Ba2ZnN2 (I4/mmm, tetragonal) was studied in r²SCAN, where its lattice thermal conductivity along a at 300 K by the Boltzmann equation in r2SCAN equals 2.65 W/(m K), its lattice thermal conductivity along b at 300 K by the Boltzmann equation in r2SCAN equals 2.65 W/(m K), its lattice thermal conductivity along c at 300 K by the Boltzmann equation in r2SCAN equals 3.27 W/(m K), its free path beyond which half of the heat is carried at 300 K by the Boltzmann equation in r2SCAN equals 8.0 nm, its mean lattice thermal conductivity with one isotope of each element at 300 K by the Boltzmann equation in r2SCAN equals 2.88 W/(m K) and its share of the heat-carrying phonons' scattering that is by four-phonon collisions at 300 K by the Boltzmann equation in r2SCAN equals 14.8 %.
AgCuAl2Se4 (I-42m, tetragonal) was studied in r²SCAN, where its lattice thermal conductivity along a at 300 K by the Boltzmann equation in r2SCAN equals 2.67 W/(m K), its lattice thermal conductivity along b at 300 K by the Boltzmann equation in r2SCAN equals 2.67 W/(m K), its lattice thermal conductivity along c at 300 K by the Boltzmann equation in r2SCAN equals 1.64 W/(m K), its free path beyond which half of the heat is carried at 300 K by the Boltzmann equation in r2SCAN equals 27.4 nm, its mean lattice thermal conductivity with one isotope of each element at 300 K by the Boltzmann equation in r2SCAN equals 2.34 W/(m K) and its share of the heat-carrying phonons' scattering that is by four-phonon collisions at 300 K by the Boltzmann equation in r2SCAN equals 21.0 %.
LiCu2AsS4 (I-42m) was studied in r²SCAN, where its lattice thermal conductivity along a at 300 K by the Boltzmann equation in r2SCAN equals 4.66 W/(m K), its lattice thermal conductivity along b at 300 K by the Boltzmann equation in r2SCAN equals 4.66 W/(m K), its lattice thermal conductivity along c at 300 K by the Boltzmann equation in r2SCAN equals 4.98 W/(m K), its free path beyond which half of the heat is carried at 300 K by the Boltzmann equation in r2SCAN equals 98.8 nm, its mean lattice thermal conductivity with one isotope of each element at 300 K by the Boltzmann equation in r2SCAN equals 4.79 W/(m K) and its share of the heat-carrying phonons' scattering that is by four-phonon collisions at 300 K by the Boltzmann equation in r2SCAN equals 14.6 %.
ν-dysprosium orthoborate (P-1, triclinic) was studied in r²SCAN, where its lattice thermal conductivity along a at 300 K by the Boltzmann equation in r2SCAN equals 3.54 W/(m K), its lattice thermal conductivity along b at 300 K by the Boltzmann equation in r2SCAN equals 3.25 W/(m K), its lattice thermal conductivity along c at 300 K by the Boltzmann equation in r2SCAN equals 3.59 W/(m K), its free path beyond which half of the heat is carried at 300 K by the Boltzmann equation in r2SCAN equals 20.2 nm, its mean lattice thermal conductivity with one isotope of each element at 300 K by the Boltzmann equation in r2SCAN equals 3.23 W/(m K) and its share of the heat-carrying phonons' scattering that is by four-phonon collisions at 300 K by the Boltzmann equation in r2SCAN equals 8.0 %.
Within r2SCAN+rVV10, Cd2Sn2As3P (C2) is found to have a lattice thermal conductivity along a at 300 K by the Boltzmann equation in r2SCAN of 8.60 W/(m K), a lattice thermal conductivity along b at 300 K by the Boltzmann equation in r2SCAN of 8.18 W/(m K), a lattice thermal conductivity along c at 300 K by the Boltzmann equation in r2SCAN of 7.89 W/(m K), a free path beyond which half of the heat is carried at 300 K by the Boltzmann equation in r2SCAN of 234.5 nm, a mean lattice thermal conductivity with one isotope of each element at 300 K by the Boltzmann equation in r2SCAN of 8.32 W/(m K) and a share of the heat-carrying phonons' scattering that is by four-phonon collisions at 300 K by the Boltzmann equation in r2SCAN of 19.9 %.
CsYCdSe3 (Cmcm, orthorhombic) was studied in r2SCAN+rVV10, where its lattice thermal conductivity along a at 300 K by the Boltzmann equation in r2SCAN equals 2.10 W/(m K), its lattice thermal conductivity along b at 300 K by the Boltzmann equation in r2SCAN equals 0.69 W/(m K), its lattice thermal conductivity along c at 300 K by the Boltzmann equation in r2SCAN equals 1.45 W/(m K), its free path beyond which half of the heat is carried at 300 K by the Boltzmann equation in r2SCAN equals 10.9 nm, its mean lattice thermal conductivity with one isotope of each element at 300 K by the Boltzmann equation in r2SCAN equals 1.43 W/(m K) and its share of the heat-carrying phonons' scattering that is by four-phonon collisions at 300 K by the Boltzmann equation in r2SCAN equals 14.5 %.
Within r2SCAN+rVV10, Ga4SnSe7 (Pc) is found to have a lattice thermal conductivity along a at 300 K by the Boltzmann equation in r2SCAN of 0.88 W/(m K), a lattice thermal conductivity along b at 300 K by the Boltzmann equation in r2SCAN of 0.58 W/(m K), a lattice thermal conductivity along c at 300 K by the Boltzmann equation in r2SCAN of 0.70 W/(m K), a free path beyond which half of the heat is carried at 300 K by the Boltzmann equation in r2SCAN of 28.7 nm, a mean lattice thermal conductivity with one isotope of each element at 300 K by the Boltzmann equation in r2SCAN of 0.72 W/(m K) and a share of the heat-carrying phonons' scattering that is by four-phonon collisions at 300 K by the Boltzmann equation in r2SCAN of 19.5 %.
Within r²SCAN, Au2InGaO4 (P-3m1, trigonal) is found to have a lattice thermal conductivity along a at 300 K by the Boltzmann equation in r2SCAN of 11.90 W/(m K), a lattice thermal conductivity along b at 300 K by the Boltzmann equation in r2SCAN of 11.90 W/(m K), a lattice thermal conductivity along c at 300 K by the Boltzmann equation in r2SCAN of 21.45 W/(m K), a free path beyond which half of the heat is carried at 300 K by the Boltzmann equation in r2SCAN of 59.0 nm, a mean lattice thermal conductivity with one isotope of each element at 300 K by the Boltzmann equation in r2SCAN of 15.11 W/(m K) and a share of the heat-carrying phonons' scattering that is by four-phonon collisions at 300 K by the Boltzmann equation in r2SCAN of 12.3 %.
Within r²SCAN, Mg2Al3CrS8 (R-3m, rhombohedral) (remark: without scattering by spins) is found to have a lattice thermal conductivity along a at 300 K by the Boltzmann equation in r2SCAN of 11.52 W/(m K), a lattice thermal conductivity along b at 300 K by the Boltzmann equation in r2SCAN of 11.52 W/(m K), a lattice thermal conductivity along c at 300 K by the Boltzmann equation in r2SCAN of 13.77 W/(m K), a mean lattice thermal conductivity with one isotope of each element at 300 K by the Boltzmann equation in r2SCAN of 12.39 W/(m K) and a lattice thermal conductivity in its best direction at 300 K by the Boltzmann equation in r2SCAN of 13.77 W/(m K).
kermesite (antimony oxysulfide) (P-1, triclinic) was studied in r2SCAN+rVV10, where its lattice thermal conductivity along a at 300 K by the Boltzmann equation in r2SCAN equals 1.37 W/(m K), its lattice thermal conductivity along b at 300 K by the Boltzmann equation in r2SCAN equals 4.31 W/(m K), its lattice thermal conductivity along c at 300 K by the Boltzmann equation in r2SCAN equals 1.12 W/(m K), its free path beyond which half of the heat is carried at 300 K by the Boltzmann equation in r2SCAN equals 21.2 nm, its mean lattice thermal conductivity with one isotope of each element at 300 K by the Boltzmann equation in r2SCAN equals 2.12 W/(m K) and its share of the heat-carrying phonons' scattering that is by four-phonon collisions at 300 K by the Boltzmann equation in r2SCAN equals 12.0 %.
chalcopyrite silver aluminum ditelluride was studied in r²SCAN, where its lattice thermal conductivity along a at 300 K by the Boltzmann equation in r2SCAN equals 1.64 W/(m K), its lattice thermal conductivity along b at 300 K by the Boltzmann equation in r2SCAN equals 1.64 W/(m K), its lattice thermal conductivity along c at 300 K by the Boltzmann equation in r2SCAN equals 1.56 W/(m K), its free path beyond which half of the heat is carried at 300 K by the Boltzmann equation in r2SCAN equals 68.0 nm, its mean lattice thermal conductivity with one isotope of each element at 300 K by the Boltzmann equation in r2SCAN equals 1.62 W/(m K) and its share of the heat-carrying phonons' scattering that is by four-phonon collisions at 300 K by the Boltzmann equation in r2SCAN equals 24.8 %.
Sr3Ge2O7 (I4/mmm, tetragonal) was studied in r²SCAN, where its lattice thermal conductivity along a at 300 K by the Boltzmann equation in r2SCAN equals 9.10 W/(m K), its lattice thermal conductivity along b at 300 K by the Boltzmann equation in r2SCAN equals 9.10 W/(m K), its lattice thermal conductivity along c at 300 K by the Boltzmann equation in r2SCAN equals 5.18 W/(m K), its free path beyond which half of the heat is carried at 300 K by the Boltzmann equation in r2SCAN equals 32.0 nm, its mean lattice thermal conductivity with one isotope of each element at 300 K by the Boltzmann equation in r2SCAN equals 7.83 W/(m K) and its share of the heat-carrying phonons' scattering that is by four-phonon collisions at 300 K by the Boltzmann equation in r2SCAN equals 5.9 %.
Within r²SCAN, LiPrO2 (P21/c, monoclinic) is found to have a lattice thermal conductivity along a at 300 K by the Boltzmann equation in r2SCAN of 3.43 W/(m K), a lattice thermal conductivity along b at 300 K by the Boltzmann equation in r2SCAN of 2.68 W/(m K), a lattice thermal conductivity along c at 300 K by the Boltzmann equation in r2SCAN of 2.85 W/(m K), a free path beyond which half of the heat is carried at 300 K by the Boltzmann equation in r2SCAN of 27.3 nm, a mean lattice thermal conductivity with one isotope of each element at 300 K by the Boltzmann equation in r2SCAN of 3.03 W/(m K) and a share of the heat-carrying phonons' scattering that is by four-phonon collisions at 300 K by the Boltzmann equation in r2SCAN of 10.1 %.
Gd2Sn2O7 (Fd-3m) was studied in r²SCAN (remark: without scattering by spins), where its lattice thermal conductivity along a at 300 K by the Boltzmann equation in r2SCAN equals 4.06 W/(m K), its lattice thermal conductivity along b at 300 K by the Boltzmann equation in r2SCAN equals 4.06 W/(m K), its lattice thermal conductivity along c at 300 K by the Boltzmann equation in r2SCAN equals 4.06 W/(m K), its mean lattice thermal conductivity with one isotope of each element at 300 K by the Boltzmann equation in r2SCAN equals 4.08 W/(m K) and its lattice thermal conductivity in its best direction at 300 K by the Boltzmann equation in r2SCAN equals 4.06 W/(m K).
Within r2SCAN+rVV10, NaSrAs (P-62m, hexagonal) is found to have a lattice thermal conductivity along a at 300 K by the Boltzmann equation in r2SCAN of 2.50 W/(m K), a lattice thermal conductivity along b at 300 K by the Boltzmann equation in r2SCAN of 2.50 W/(m K), a lattice thermal conductivity along c at 300 K by the Boltzmann equation in r2SCAN of 3.34 W/(m K), a free path beyond which half of the heat is carried at 300 K by the Boltzmann equation in r2SCAN of 20.6 nm, a mean lattice thermal conductivity with one isotope of each element at 300 K by the Boltzmann equation in r2SCAN of 2.79 W/(m K) and a share of the heat-carrying phonons' scattering that is by four-phonon collisions at 300 K by the Boltzmann equation in r2SCAN of 9.0 %.
BaY2O4 (Pnma) was studied in r²SCAN, where its lattice thermal conductivity along a at 300 K by the Boltzmann equation in r2SCAN equals 3.99 W/(m K), its lattice thermal conductivity along b at 300 K by the Boltzmann equation in r2SCAN equals 8.65 W/(m K), its lattice thermal conductivity along c at 300 K by the Boltzmann equation in r2SCAN equals 3.39 W/(m K), its free path beyond which half of the heat is carried at 300 K by the Boltzmann equation in r2SCAN equals 31.1 nm, its mean lattice thermal conductivity with one isotope of each element at 300 K by the Boltzmann equation in r2SCAN equals 5.36 W/(m K) and its share of the heat-carrying phonons' scattering that is by four-phonon collisions at 300 K by the Boltzmann equation in r2SCAN equals 4.7 %. Experiment gives BaY2O4 (Pnma) a thermal conductivity of 3.1 W/(m K) (orthorhombic, 298 K).
Within r²SCAN, SrCaO2 (P4/mmm, tetragonal) is found to have a lattice thermal conductivity along a at 300 K by the Boltzmann equation in r2SCAN of 7.06 W/(m K), a lattice thermal conductivity along b at 300 K by the Boltzmann equation in r2SCAN of 7.06 W/(m K), a lattice thermal conductivity along c at 300 K by the Boltzmann equation in r2SCAN of 6.28 W/(m K), a free path beyond which half of the heat is carried at 300 K by the Boltzmann equation in r2SCAN of 31.6 nm, a mean lattice thermal conductivity with one isotope of each element at 300 K by the Boltzmann equation in r2SCAN of 6.83 W/(m K) and a share of the heat-carrying phonons' scattering that is by four-phonon collisions at 300 K by the Boltzmann equation in r2SCAN of 15.9 %.
Within r²SCAN, defect chalcopyrite zinc gallium sulfide is found to have a lattice thermal conductivity along a at 300 K by the Boltzmann equation in r2SCAN of 13.70 W/(m K), a lattice thermal conductivity along b at 300 K by the Boltzmann equation in r2SCAN of 13.70 W/(m K), a lattice thermal conductivity along c at 300 K by the Boltzmann equation in r2SCAN of 18.30 W/(m K), a free path beyond which half of the heat is carried at 300 K by the Boltzmann equation in r2SCAN of 177.9 nm, a mean lattice thermal conductivity with one isotope of each element at 300 K by the Boltzmann equation in r2SCAN of 15.75 W/(m K) and a share of the heat-carrying phonons' scattering that is by four-phonon collisions at 300 K by the Boltzmann equation in r2SCAN of 7.5 %.
Within r²SCAN, Sc4InN3 (P63/mmc, hexagonal) (remark: without scattering by electrons; metallic, and in good metals electrons carry most of the heat; the lattice part leaves out scattering by electrons, so may be too high) is found to have a lattice thermal conductivity along a at 300 K by the Boltzmann equation in r2SCAN of 17.54 W/(m K), a lattice thermal conductivity along b at 300 K by the Boltzmann equation in r2SCAN of 17.54 W/(m K), a lattice thermal conductivity along c at 300 K by the Boltzmann equation in r2SCAN of 6.82 W/(m K), a mean lattice thermal conductivity with one isotope of each element at 300 K by the Boltzmann equation in r2SCAN of 14.00 W/(m K) and a lattice thermal conductivity in its best direction at 300 K by the Boltzmann equation in r2SCAN of 17.54 W/(m K).
LiNbO3-type zinc tin trioxide was studied in r²SCAN, where its lattice thermal conductivity along a at 300 K by the Boltzmann equation in r2SCAN equals 7.63 W/(m K), its lattice thermal conductivity along b at 300 K by the Boltzmann equation in r2SCAN equals 7.63 W/(m K), its lattice thermal conductivity along c at 300 K by the Boltzmann equation in r2SCAN equals 8.74 W/(m K), its free path beyond which half of the heat is carried at 300 K by the Boltzmann equation in r2SCAN equals 59.5 nm, its mean lattice thermal conductivity with one isotope of each element at 300 K by the Boltzmann equation in r2SCAN equals 8.10 W/(m K) and its share of the heat-carrying phonons' scattering that is by four-phonon collisions at 300 K by the Boltzmann equation in r2SCAN equals 13.1 %.
Sr5MoN5 (C2/m, monoclinic) was studied in r2SCAN+rVV10, where its lattice thermal conductivity along a at 300 K by the Boltzmann equation in r2SCAN equals 2.41 W/(m K), its lattice thermal conductivity along b at 300 K by the Boltzmann equation in r2SCAN equals 2.61 W/(m K), its lattice thermal conductivity along c at 300 K by the Boltzmann equation in r2SCAN equals 1.48 W/(m K), its free path beyond which half of the heat is carried at 300 K by the Boltzmann equation in r2SCAN equals 39.4 nm, its mean lattice thermal conductivity with one isotope of each element at 300 K by the Boltzmann equation in r2SCAN equals 2.20 W/(m K) and its share of the heat-carrying phonons' scattering that is by four-phonon collisions at 300 K by the Boltzmann equation in r2SCAN equals 7.0 %.
CdZn4Se5 (I-4m2, tetragonal) was studied in r²SCAN, where its lattice thermal conductivity along a at 300 K by the Boltzmann equation in r2SCAN equals 8.60 W/(m K), its lattice thermal conductivity along b at 300 K by the Boltzmann equation in r2SCAN equals 8.60 W/(m K), its lattice thermal conductivity along c at 300 K by the Boltzmann equation in r2SCAN equals 5.32 W/(m K), its free path beyond which half of the heat is carried at 300 K by the Boltzmann equation in r2SCAN equals 84.2 nm, its mean lattice thermal conductivity with one isotope of each element at 300 K by the Boltzmann equation in r2SCAN equals 7.76 W/(m K) and its share of the heat-carrying phonons' scattering that is by four-phonon collisions at 300 K by the Boltzmann equation in r2SCAN equals 18.0 %.
chalcopyrite copper thiogallate was studied in r²SCAN, where its lattice thermal conductivity along a at 300 K by the Boltzmann equation in r2SCAN equals 10.66 W/(m K), its lattice thermal conductivity along b at 300 K by the Boltzmann equation in r2SCAN equals 10.66 W/(m K), its lattice thermal conductivity along c at 300 K by the Boltzmann equation in r2SCAN equals 12.01 W/(m K), its free path beyond which half of the heat is carried at 300 K by the Boltzmann equation in r2SCAN equals 220.4 nm, its mean lattice thermal conductivity with one isotope of each element at 300 K by the Boltzmann equation in r2SCAN equals 11.18 W/(m K) and its share of the heat-carrying phonons' scattering that is by four-phonon collisions at 300 K by the Boltzmann equation in r2SCAN equals 13.1 %. When it is measured, the thermal conductivity is 9.3 W/(m K) (295 K).
Within r²SCAN, chalcopyrite silver indium disulfide (I-42d, tetragonal) is found to have a lattice thermal conductivity along a at 300 K by the Boltzmann equation in r2SCAN of 0.95 W/(m K), a lattice thermal conductivity along b at 300 K by the Boltzmann equation in r2SCAN of 0.95 W/(m K), a lattice thermal conductivity along c at 300 K by the Boltzmann equation in r2SCAN of 0.99 W/(m K), a free path beyond which half of the heat is carried at 300 K by the Boltzmann equation in r2SCAN of 17.9 nm, a mean lattice thermal conductivity with one isotope of each element at 300 K by the Boltzmann equation in r2SCAN of 0.96 W/(m K) and a share of the heat-carrying phonons' scattering that is by four-phonon collisions at 300 K by the Boltzmann equation in r2SCAN of 37.2 %.
Within r2SCAN+rVV10, Cu3NbTe2S2 (Cmm2) is found to have a lattice thermal conductivity along a at 300 K by the Boltzmann equation in r2SCAN of 6.53 W/(m K), a lattice thermal conductivity along b at 300 K by the Boltzmann equation in r2SCAN of 6.48 W/(m K), a lattice thermal conductivity along c at 300 K by the Boltzmann equation in r2SCAN of 5.78 W/(m K), a free path beyond which half of the heat is carried at 300 K by the Boltzmann equation in r2SCAN of 91.0 nm, a mean lattice thermal conductivity with one isotope of each element at 300 K by the Boltzmann equation in r2SCAN of 6.41 W/(m K) and a share of the heat-carrying phonons' scattering that is by four-phonon collisions at 300 K by the Boltzmann equation in r2SCAN of 12.0 %.
Within r2SCAN+rVV10, AgZn2AlTe4 (I-42m, tetragonal) is found to have a lattice thermal conductivity along a at 300 K by the Boltzmann equation in r2SCAN of 4.67 W/(m K), a lattice thermal conductivity along b at 300 K by the Boltzmann equation in r2SCAN of 4.67 W/(m K), a lattice thermal conductivity along c at 300 K by the Boltzmann equation in r2SCAN of 4.09 W/(m K), a free path beyond which half of the heat is carried at 300 K by the Boltzmann equation in r2SCAN of 143.9 nm, a mean lattice thermal conductivity with one isotope of each element at 300 K by the Boltzmann equation in r2SCAN of 4.53 W/(m K) and a share of the heat-carrying phonons' scattering that is by four-phonon collisions at 300 K by the Boltzmann equation in r2SCAN of 22.0 %.
Within r²SCAN, Hg(OH)F (P212121) is found to have a lattice thermal conductivity along a at 300 K by the Boltzmann equation in r2SCAN of 1.69 W/(m K), a lattice thermal conductivity along b at 300 K by the Boltzmann equation in r2SCAN of 0.99 W/(m K), a lattice thermal conductivity along c at 300 K by the Boltzmann equation in r2SCAN of 4.04 W/(m K), a free path beyond which half of the heat is carried at 300 K by the Boltzmann equation in r2SCAN of 10.6 nm, a mean lattice thermal conductivity with one isotope of each element at 300 K by the Boltzmann equation in r2SCAN of 2.25 W/(m K) and a share of the heat-carrying phonons' scattering that is by four-phonon collisions at 300 K by the Boltzmann equation in r2SCAN of 16.3 %.
YCuTe2 (P2/m, monoclinic) was studied in r2SCAN+rVV10, where its lattice thermal conductivity along a at 300 K by the Boltzmann equation in r2SCAN equals 1.53 W/(m K), its lattice thermal conductivity along b at 300 K by the Boltzmann equation in r2SCAN equals 3.00 W/(m K), its lattice thermal conductivity along c at 300 K by the Boltzmann equation in r2SCAN equals 2.14 W/(m K), its free path beyond which half of the heat is carried at 300 K by the Boltzmann equation in r2SCAN equals 43.1 nm, its mean lattice thermal conductivity with one isotope of each element at 300 K by the Boltzmann equation in r2SCAN equals 2.23 W/(m K) and its share of the heat-carrying phonons' scattering that is by four-phonon collisions at 300 K by the Boltzmann equation in r2SCAN equals 18.6 %.
Within r²SCAN, SrTiTeO6 (P312, trigonal) is found to have a lattice thermal conductivity along a at 300 K by the Boltzmann equation in r2SCAN of 6.88 W/(m K), a lattice thermal conductivity along b at 300 K by the Boltzmann equation in r2SCAN of 6.88 W/(m K), a lattice thermal conductivity along c at 300 K by the Boltzmann equation in r2SCAN of 4.02 W/(m K), a free path beyond which half of the heat is carried at 300 K by the Boltzmann equation in r2SCAN of 27.4 nm, a mean lattice thermal conductivity with one isotope of each element at 300 K by the Boltzmann equation in r2SCAN of 5.97 W/(m K) and a share of the heat-carrying phonons' scattering that is by four-phonon collisions at 300 K by the Boltzmann equation in r2SCAN of 5.5 %.
C40 tungsten silicide was studied in r²SCAN, where its lattice thermal conductivity along a at 300 K by the Boltzmann equation in r2SCAN equals 12.61 W/(m K), its lattice thermal conductivity along b at 300 K by the Boltzmann equation in r2SCAN equals 12.61 W/(m K), its lattice thermal conductivity along c at 300 K by the Boltzmann equation in r2SCAN equals 17.89 W/(m K), its free path beyond which half of the heat is carried at 300 K by the Boltzmann equation in r2SCAN equals 72.9 nm, its mean lattice thermal conductivity with one isotope of each element at 300 K by the Boltzmann equation in r2SCAN equals 14.61 W/(m K) and its share of the heat-carrying phonons' scattering that is by four-phonon collisions at 300 K by the Boltzmann equation in r2SCAN equals 1.8 %. In experiments on WSi2 (I4/mmm), the thermal conductivity is 47.7 W/(m K) (293 K). In experiments on WSi2 (tetragonal, I4/mmm), the thermal conductivity is 45 W/(m K).
Ag2MgGeS4 (I-4, tetragonal) was studied in r2SCAN+rVV10, where its lattice thermal conductivity along a at 300 K by the Boltzmann equation in r2SCAN equals 0.61 W/(m K), its lattice thermal conductivity along b at 300 K by the Boltzmann equation in r2SCAN equals 0.61 W/(m K), its lattice thermal conductivity along c at 300 K by the Boltzmann equation in r2SCAN equals 0.51 W/(m K), its free path beyond which half of the heat is carried at 300 K by the Boltzmann equation in r2SCAN equals 2.8 nm, its mean lattice thermal conductivity with one isotope of each element at 300 K by the Boltzmann equation in r2SCAN equals 0.58 W/(m K) and its share of the heat-carrying phonons' scattering that is by four-phonon collisions at 300 K by the Boltzmann equation in r2SCAN equals 37.1 %.
Within r2SCAN+D4, silicon monotelluride (SiTe) (Cmc21, orthorhombic) is found to have a lattice thermal conductivity along a at 300 K by the Boltzmann equation in r2SCAN of 13.01 W/(m K), a lattice thermal conductivity along b at 300 K by the Boltzmann equation in r2SCAN of 1.21 W/(m K), a lattice thermal conductivity along c at 300 K by the Boltzmann equation in r2SCAN of 14.32 W/(m K), a share of the heat-carrying phonons' scattering that is by four-phonon collisions at 300 K by the Boltzmann equation in r2SCAN of 10.1 %, a free path beyond which half of the heat is carried at 300 K by the Boltzmann equation in r2SCAN of 26.7 nm and a mean lattice thermal conductivity with one isotope of each element at 300 K by the Boltzmann equation in r2SCAN of 9.98 W/(m K).